Formula  Symmetry  Case  experiment  Theory  Remark  Result
CuGaTi2O6  R3  +1.6% uniaxial strain along [1-100]  -  PBE  doubtful  reciprocal of the direction-averaged inverse hole effective mass 4.956 mₑ
CuCo$_{2}$P$_{2}$I$_{2}$  F-43m, No. 216  -  -  PBE  -  net spin moment 0.14 μ_B/atom
TaNb$_{2}$Mn$_{3}$B$_{3}$  Pmma, No. 51  -  -  PBE  -  net spin moment 0.01 μ_B/atom
zirconium(IV) telluride  -  ultrathin sheet  -  CHGNet 0.3.0 (machine-learned potential)  without LO-TO splitting  ω$_{max}$(Γ) 123 cm-1
ScSn$_{3}$Si$_{4}$  Pm-3m, No. 221  +1.5% isotropic strain within the (001) plane  -  PBE  -  mass density 4.670 g/cm3; mean nearest-neighbour (NN) spacing 2.796 Å; d$_{min}$(Sc–first shell) 2.796 Å; longest Sc–neighbour distance in the first coordination sphere 2.857 Å; lattice strain perpendicular to the (001) planes -0.692 %
chalcopyrite ZnSnP2  I-42d  +3% uniaxial strain along [001]  -  SevenNet-0 (machine-learned potential)  -  strain energy E$_{s}$ 3.541 meV atom⁻¹; uniaxial normal stress (compression negative) 1.650 GPa
plumbous oxide  -  ultrathin sheet  -  PBE  -  calculated VBM–CBM gap 2.50 eV
NaSnIBr$_{2}$  P4/mmm, No. 123  -  -  PBE  -  mass density 3.373 g/cm3; mean nearest-neighbour (NN) spacing 3.186 Å; unit-cell edge length a 5.794 Å; c lattice constant 6.284 Å; ⟨d$_{NN}$⟩ (I site, 2-fold coordination) 3.142 Å
niobia  P2$_{1}$/m, No. 11  uniaxial strain ε = -2.4% along [100]  unstrained Nb2O5 (C2/c): volume 11.91 Å³/atom (diffraction)  PET-OMAD-S+D3(BJ) (machine-learned potential)  -  atomic volume 11.8 Å³/atom
CaF2  Fm-3m  -1% biaxial strain in the (001) plane  unstrained CaF2 (Fm-3m): volume 13.59 Å³/atom (diffraction)  PBE  -  atomic volume 13.7 Å³/atom
HfGeSi  F222, No. 22  -  -  PBEsol  -  atomic volume 16.5 Å³/atom
RbCuAlN$_{2}$  P-4m2, No. 115  +1% isotropic strain within the (001) plane  -  MACE-MPA-0 (machine-learned potential)  -  atomic volume 17.2 Å³/atom
CdI2-type FeBr2  P-3m1  -  ordered moment 4.4 μB (hexagonal, for Fe, neutron diffraction)  rev-vdW-DF2  -  single-crystal elastic constant C12 18.32 GPa; single-crystal elastic constant C13 9.89 GPa; single-crystal elastic constant C33 28.18 GPa; single-crystal elastic constant C44 6.29 GPa; max. atomic spin moment m$_{s}$ 3.452 μ_B; polycrystalline Poisson's ratio ν (Hill average) 0.273
AgSbSeTe  P3m1, No. 156  -  -  SevenNet-l3i5 (machine-learned potential)  without LO-TO splitting  ω$_{max}$(Γ) 139 cm-1
Ga$_{2}$PSb  P3m1, No. 156  lattice fixed to that of In$_{2}$PSb  -  PBE  -  near-Fermi-level density of states (DOS, window half-width ≈ 0.2 eV) 0.108 states/eV per atom; Voigt–Reuss–Hill shear modulus 22.59 GPa; Young's modulus E in the Hill approximation 45.82 GPa; single-crystal elastic constant C11 46.08 GPa; single-crystal elastic constant C12 3.71 GPa; single-crystal elastic constant C13 -3.24 GPa
InB$_{5}$P$_{2}$Sb$_{4}$  P3m1, No. 156  lattice fixed to that of InB$_{5}$As$_{2}$Sb$_{4}$  -  WC  -  calculated VBM–CBM gap 0.00 eV